First-principles data

With r²SCAN+rVV10, we obtain for Cs6BiH2I (Imm2) a volume per atom of 41.7 Å^3/atom.
With r²SCAN+rVV10, we obtain for Cs2LiYBi2 (Pmc21) a volume per atom of 42.8 Å^3/atom.
With r2SCAN, we obtain for KLiS (P4/nmm) a volume per atom of 21.6 Å^3/atom.
Calculations on LiCo$_{3}$N (Pm$\bar{3}$m) with r2SCAN yield a volume per atom of 10.5 Å^3/atom.
Calculations on Na$_{2}$CdO$_{2}$ (C2) with HSE06 yield a volume per atom of 14.3 Å^3/atom.
With PBE, we obtain for TiS2 (C2/m) a volume per atom of 19.7 Å^3/atom. As measured, TiS2 (P-3m1) has a volume of 18.96 Å³/atom (diffraction).
Calculations on BaAg$_{2}$As$_{4}$ (I4/mmm) with HSEsol yield a volume per atom of 25.4 Å^3/atom.
With r2SCAN, we obtain for Ca$_{4}$GdO(BO$_{3}$)$_{3}$ (Cm) a volume per atom of 12.5 Å^3/atom. Measurements on it find a volume of 12.49 Å³/atom (diffraction).